Crystal & Space group & System & Theory & Remark & Result & measured \\
\hline
NiO & No. 139 & - & DFT-LDA & not the ground state & density of states N(E) averaged over approximately EF ± 0.4 eV 1.101 states/eV per atom; spin polarisation near the Fermi level -0.80 %; largest on-site spin moment 0.017 Bohr magnetons & NiO (rhombohedrally distorted rocksalt, antiferromagnetic, Fm-3m): ordered moment 1.9 μB (for Ni, 7.7 K, neutron powder diffraction) \\
C15 TiCo2 & No. 227 & - & GGA-PBE & - & density of states N(E) averaged over approximately EF ± 0.4 eV 1.388 states/eV per atom & - \\
BiSb3Se2Te4 & - & sheet & GLLB-SC & - & CBM effective mass 0.12 m_e & - \\
Mg2HgZnO4 & No. 38 & neutral Zn-site vacancy, 32-atom simulation cell & r2SCAN+rVV10 & - & net spin magnetization integrated over the cell 2 Bohr magnetons; largest on-site spin moment 0.336 Bohr magnetons & - \\
ordered Cs0.5Rb0.5O & No. 44 & (100) facet, t_film = 6.3 Å & GGA-PBEsol & - & surface formation energy 0.4 J/m² & - \\
Si2C3 & No. 12 & (001) facet, t_film = 16.9 Å & GGA-PBEsol & - & surface formation energy 1.2 J/m² & - \\
Hf2PSeSCl & - & sheet & r2SCAN+rVV10 & doubtful: it includes the strain energy of another functional's geometry & E_mix (reference: Hf2PS2Cl and Hf2PSe2Cl sheets of the same type) -0.925 meV/atom & - \\
GeBi2Sb2Te7 & No. 156 & - & rev-vdW-DF2 & - & Voigt–Reuss–Hill shear modulus 23.61 GPa; Young's modulus E in the Hill approximation 58.25 GPa; single-crystal elastic constant C11 76.76 GPa; single-crystal elastic constant C12 17.91 GPa & - \\
rutile VO2 & P42/mnm & Ta substituting for V, 1 in 8 & GGA-PBEsol & doubtful & substitutional energy -1.5 eV & - \\
Li6MnCl8 & No. 225 & - & r2SCAN+rVV10 & - & formation energy from the elements -2.0 eV per atom & - \\
lautite (CuAsS) & - & (100) facet, t_film = 16.8 Å & r²SCAN & - & CBM depth below vacuum 4.2 eV & - \\
Ca2N & No. 166 & - & r²SCAN & - & density of states N(E) averaged over approximately EF ± 0.2 eV 0.268 states/eV per atom; average vF 5.168 10⁵ m/s & - \\
MnCdV2O7 & No. 5 & - & AM05 & not the ground state; doubtful & CBM effective mass 1.97 m_e & - \\
ZnSiN2 & No. 156 & (11-20) facet, t_film = 9.1 Å & PW91 & - & CBM depth below vacuum 4.0 eV & - \\
ordered In0.75Ga0.25As & No. 215 & - & GGA-PBE & - & cell parameter a 6.078 Å & - \\
Si4CGe3 & No. 8 & - & GGA-PBE & - & density of states N(E) averaged over approximately EF ± 0.2 eV 0.083 states/eV per atom & - \\